DFT results

Compound; Space group; Case; observed; Functional; Remark; Result
Li2TaSbO6; R3; +3% shear strain between [0001] and [11-20]; -; DFT-PBEsol; -; "energy relative to the unstrained cell 3.659 meV/atom; shear stress 3.722 GPa"
intermetallic Rb3Bi2; C2/c; -; -; DFT-PBEsol; -; "density 4.984 g/cm³; mean distance to the nearest neighbour 3.426 Å; lattice constant a 9.655 Å; lattice constant b 9.994 Å; lattice constant c 9.674 Å; β of the conventional cell 105.7 °"
L21 AlFeCo2; -; -; -; EAM (force field); -; bulk modulus 173 GPa
CsCl-type PdMg; Pm-3m; -; volume = 15.19 Å³/atom (diffraction); DFT-PBE; -; volume 16 Å³ per atom
BaAg2Se2; I4/mmm; -; -; PBE+D4; -; lowest optical phonon at the zone centre (negative if imaginary) 51.62 cm⁻¹
tungsten tin sulfide WSnS4; P3m1; -; -; rVV10; -; volume 21 Å³ per atom
potassium tantalum bismuth oxide K2TaBiO6; Amm2; -; -; SevenNet-l3i5 (machine-learned potential); -; "shear modulus (Hill average) 66.60 GPa; Young's modulus (Hill average) 159.7 GPa; Poisson's ratio (Hill average) 0.199; longitudinal speed of sound in a polycrystal 5.220 km/s; transverse speed of sound in a polycrystal 3.200 km/s; elastic Debye temperature 432.2 K"
In4N3F3; C2; -; -; PET-MAD-S 1.6 (machine-learned potential); -; "shear modulus (Hill average) 50.22 GPa; Young's modulus (Hill average) 133.4 GPa"
strontium zinc vanadium oxide Sr6ZnV2O12; C2/m; -; -; PBE+U; -; volume 14 Å³ per atom
yttrium indium aluminum nitride Y3In2AlN6; P4mm; -; -; PET-OMAD-S (machine-learned potential); -; formation energy -1.0 eV per atom
ordered In0.5Ga0.5S0.125Se0.875; Pm; -; -; r2SCAN+D3(BJ); -; calculated band gap 0.9 eV
ordered Hf0.5Zr0.5O2; -; atomically thin sheet; -; PW91; -; calculated smallest direct gap 4.718 eV
ordered PtGe0.125Si0.875; Cm; -; -; SevenNet-0 (machine-learned potential); without LO-TO splitting; highest zone-center phonon 360 cm⁻¹
gamma-pentaniobium trisilicide; -; -1% (11-20) biaxial strain; -; PET-MAD-S 1.6 (machine-learned potential); -; "energy relative to the unstrained cell 3.309 meV/atom; mean in-plane stress, positive in tension -3.300 GPa"
ordered AlP0.5As0.5; P-4m2; lattice fixed to that of Ga2PAs; -; GFN1-xTB (tight binding); without LO-TO splitting; highest zone-center phonon 364 cm⁻¹
zinc silicate phase II; -; -1.5% (001) biaxial strain; -; PET-OMat-S (machine-learned potential); -; "energy relative to the unstrained cell 2.098 meV/atom; mean in-plane stress, positive in tension -1.876 GPa"
α-silicon nitride; P31c; +1% (0001) biaxial strain; -; PET-OMat-S (machine-learned potential); -; "energy relative to the unstrained cell 2.920 meV/atom; mean in-plane stress, positive in tension 4.452 GPa"
iron cobalt boride FeCoB; Ima2; -; -; DFT-PBEsol; -; "lattice constant a 4.148 Å; lattice constant b 4.976 Å; lattice constant c 4.968 Å; density 8.136 g/cm³; mean distance to the nearest neighbour 2.104 Å"
PbMgSSe; R3m; -2.4% (11-20) biaxial strain; -; DFT-PBEsol; -; hole mass (harmonic mean over directions) 0.270 m_e
ordered In0.2Ga0.8P; R3m; -; -; DFT-PBE; -; volume 22 Å³ per atom
ordered CaZr0.5Ti0.5O3; I4/m; -; -; WC; -; lowest optical phonon at the zone centre (negative if imaginary) -134.4 cm⁻¹
Ge5Si7; P3m1; -; -; PET-OMat-S (machine-learned potential); -; formation energy 0.0 eV per atom
rhenium manganese indium carbide Re3Mn3In2C2; P4mm; +0.5% (110) biaxial strain; -; SevenNet-l3i5 (machine-learned potential); not the ground state; volume 14 Å³ per atom
yttrium scandium indium nitride YSc2InN4; I-4m2; +0.75% (001) biaxial strain; -; DFT-PBEsol; doubtful; static dielectric constant 95
TiNBr; Cmmm; at 6 GPa; -; DFT-PBE; -; "lattice constant a 6.410 Å; lattice constant b 9.346 Å; lattice constant c 3.130 Å; density 5.021 g/cm³; mean distance to the nearest neighbour 2.152 Å; mean distance from the Ti site to its first shell of neighbours 1.990 Å"
AlGaNAs; P3m1; -3% equibiaxial strain in (0001), other strain components zero; -; PBE+D3; -; "mean Fermi velocity 3.912 10⁵ m/s; energy relative to the unstrained cell 20.87 meV/atom; mean in-plane stress, positive in tension -7.054 GPa"
niobium monoxide; Pm-3m; +1% (001) biaxial strain; unstrained NbO (Pm-3m): volume = 12.44 Å³/atom (diffraction); MACE-MPA-0 (machine-learned potential); -; volume 13 Å³ per atom
Si3Ge2Sn; Imm2; uniaxial strain ∥ [100]: -2.4%; -; DFT-PBEsol; doubtful: the gap is so narrow that the bands may be crossed or inverted; calculated smallest direct gap 0.129 eV
niobium phosphide; I41md; uniaxial strain ∥ [001]: +1.5%; -; PET-MAD-S 1.6 (machine-learned potential); -; lowest optical phonon at the zone centre (negative if imaginary) 174.2 cm⁻¹
skippenite (Bi2Se2Te); R-3m; -; Bi2Se2Te (alloy, R-3m): band gap = 0.25 eV (ARPES at 10-80 K); r2SCAN+rVV10; -; calculated band gap 1.0 eV
ordered K0.8Na0.2Cl; I4/mmm; external pressure of 4 GPa; -; PBE0; -; calculated band gap 7.5 eV
ZrSeTe; -; sheet; -; DFT-PBEsol; -; "density of states within about 0.2 eV of the Fermi level 0.271 states/eV per atom; mean in-plane Young's modulus of the sheet 46.26 N/m"